Computed values

When VCd16Sn15As24P8 in No. 1 is calculated with r²SCAN+rVV10, the bulk modulus is 61 GPa.

When Pb2Ti3O8 in C2/m is calculated with r²SCAN+U, the bulk modulus is 76 GPa.

When Y2B3C2 in No. 65 is calculated with LDA, the bulk modulus is 168 GPa.

We ran PBEsol on BaNi3Si2 in P63/mmc and found that its bulk modulus is 99 GPa.

When Ti2Zn2In intermetallic in No. 65 is calculated with r2SCAN, the bulk modulus is 99 GPa.

When Y2Ti2Co15 intermetallic in No. 166 is calculated with r2SCAN, the bulk modulus is 155 GPa.

When the palladium selenide Pd5Se8 in No. 216 is calculated with r²SCAN+rVV10, the bulk modulus is 65 GPa.

When Ti5Si4 in Pnma is calculated with r2SCAN, the bulk modulus is 150 GPa.

When Pb2TeO5 in No. 15 is calculated with r²SCAN+rVV10, the bulk modulus is 88 GPa.

We ran r2SCAN on Gd2Ru2In intermetallic in No. 127 and found that its bulk modulus is 94 GPa.

When alpha-copper(II) metavanadate in No. 2 is calculated with r²SCAN+U+rVV10, the bulk modulus is 97 GPa.

When Pd8Si2P in C2/m is calculated with r2SCAN, the bulk modulus is 179 GPa.

We ran r²SCAN+rVV10 on the tantalum palladium sulfide Ta2PdS6 in No. 12 and found that its bulk modulus is 48 GPa.

We ran r2SCAN on 4Hb-tantalum disulphide and found that its bulk modulus is 39 GPa.

We ran r²SCAN+rVV10 on Mg4Te3Se in P-4m2 and found that its bulk modulus is 41 GPa.

We ran r2SCAN on BaZnIn intermetallic in No. 62 and found that its bulk modulus is 30 GPa.

We ran r²SCAN+rVV10 on the barium lanthanum selenide Ba2La2Se5 in No. 63 and found that its bulk modulus is 46 GPa.

When the lanthanum scandium oxide La2Sc2O in No. 123 is calculated with r²SCAN+rVV10, the bulk modulus is 63 GPa.

We ran r2SCAN on Ba3Te4O11 in No. 2 and found that its bulk modulus is 33 GPa.

We ran r2SCAN on the zirconium tantalum selenide Zr3TaSe8 in No. 166 and found that its bulk modulus is 26 GPa.

We ran r2SCAN on Ba3NbO6 in P1 and found that its bulk modulus is 83 GPa.

When GeAs4Te7 in No. 164 is calculated with r²SCAN+D4, the bulk modulus is 35 GPa.

We ran r²SCAN+rVV10 on Zr2Hg3In3 intermetallic in No. 99 and found that its bulk modulus is 97 GPa.

When NaPt2Zn4 intermetallic in No. 136 is calculated with r2SCAN, the bulk modulus is 85 GPa.

We ran r²SCAN+D4 on CdC4N2H14Cl4 in No. 14 and found that its bulk modulus is 21 GPa.

We ran r²SCAN+rVV10 on silicon monotelluride in No. 166 and found that its bulk modulus is 33 GPa.

When MgCd3Te4 in P-4m2 is calculated with r²SCAN+rVV10, the bulk modulus is 42 GPa.

When YGaTeO6 in No. 163 is calculated with r2SCAN, the bulk modulus is 161 GPa.

When the titanium nitride Ti4N5 in No. 87 is calculated with r²SCAN+rVV10, the bulk modulus is 250 GPa.

When iron titanium trioxide in No. 2 is calculated with r²SCAN+U+rVV10, the bulk modulus is 190 GPa. In experiments on FeTiO3 (R-3), the bulk modulus is 177 GPa (high-pressure X-ray diffraction).

We ran r2SCAN on Cd2Sn2As3P in No. 5 and found that its bulk modulus is 58 GPa.

When antiperovskite Sc3SnC is calculated with r²SCAN+rVV10, the bulk modulus is 110 GPa.